Calculated properties

Ca2NCl (R-3m) (under +4.5% shear between [1-100] and [11-20]) was studied in PBEsol (remark: doubtful), where its hole eff. mass (directional harmonic avg.) equals 2.110 m₀.
Within r2SCAN, Ag2Sn2SiGeSe8 (C2) (-2% biaxial strain in the (010) plane) is found to have a V/N of 29.1 Å³/atom.
ordered In0.125Ga0.375Al0.5N (P3m1) was studied in GLLB-SC, where its hole eff. mass (directional harmonic avg.) equals 0.949 m₀.
Within MACE-MPA-0 (machine-learned potential), Co3RhNi2 (P3m1) is found to have a bulk modulus of 205 GPa.
InS2 (P-3m1) was studied in PBEsol, where its V/N equals 20.2 Å³/atom.
MnFe14Al (Cmmm) was studied in PBEsol+DMFT, where its maximum dynamically screened moment of a d shell in the paramagnetic state equals 2.409 Bohr magnetons and its largest instantaneous d-shell magnetic moment equals 2.907 Bohr magnetons.
Na2MnSnS4 (I-4) was studied in PET-OMat-S+D3(BJ) (machine-learned potential) (remark: doubtful: it relaxed to a cell whose proportions differ from the given one's by over 8%), where its heat of formation equals -0.90 eV/atom.
Ni2GeO4 (Fd-3m) was studied in vdW-DF2, where its magnetization M equals 0.57 Bohr magnetons per atom.
Within r2SCAN, Cr2P2O7 (C2/m) is found to have a calculated density of 3.598 g cm⁻³, an average nearest-neighbor distance ⟨dNN⟩ of 1.611 Å, a unit-cell parameter a of 7.016 Å, a unit-cell edge length b of 8.429 Å, a lattice parameter c of 4.569 Å and an angle between the a and c axes of the conventional cell of 108.3 degrees.
Within r2SCAN+rVV10, LaYScAlO6 (R3) (-1.5% strain applied along the [11-20] axis) (remark: doubtful) is found to have an effective mass of electrons of 3.26 m₀.
YIr3Si2 (P6/mmm) was studied in PET-OMat-S (machine-learned potential), where its V/N equals 16.4 Å³/atom.
Cu3Sn (P63/mmc) was studied in PBEsol, where its V/N equals 13.9 Å³/atom. Experimentally, Cu3Sn (Cmcm) has a volume of 14.27 Å³/atom (293 K, diffraction).